First-principles data

rhombohedral LiTl2YCl6 [R-3, No. 148]; HSE06; calculated bandgap: 5.25 eV
LaWN3 [Pna21]; HSE06; calculated bandgap: 1.44 eV; vs observed: LaWN3 (R3c): band gap = 1.2 eV (powder)
LiSrSb [Pnma]; HSE06; calculated bandgap: 1.18 eV
rhombohedral RbNbCl6 [R-3, No. 148]; DD-RSH-CAM with spin-orbit coupling; calculated bandgap: 4.72 eV
trigonal CuZr3Te6 [P-31m, No. 162], no spin; r²SCAN; calculated bandgap: 0.00 eV
tetragonal lead(II) oxide [I4/mmm, No. 139]; HSE06; calculated bandgap: 2.87 eV; vs observed: PbO (α-PbO litharge, tetragonal, P4/nmm): band gap = 1.92 eV
orthorhombic LiSr2CuN2 [Pmmm, No. 47]; r2SCAN+rVV10; calculated bandgap: 0.38 eV
SrZrO3 [Pnma]; r2SCAN+rVV10; calculated bandgap: 4.29 eV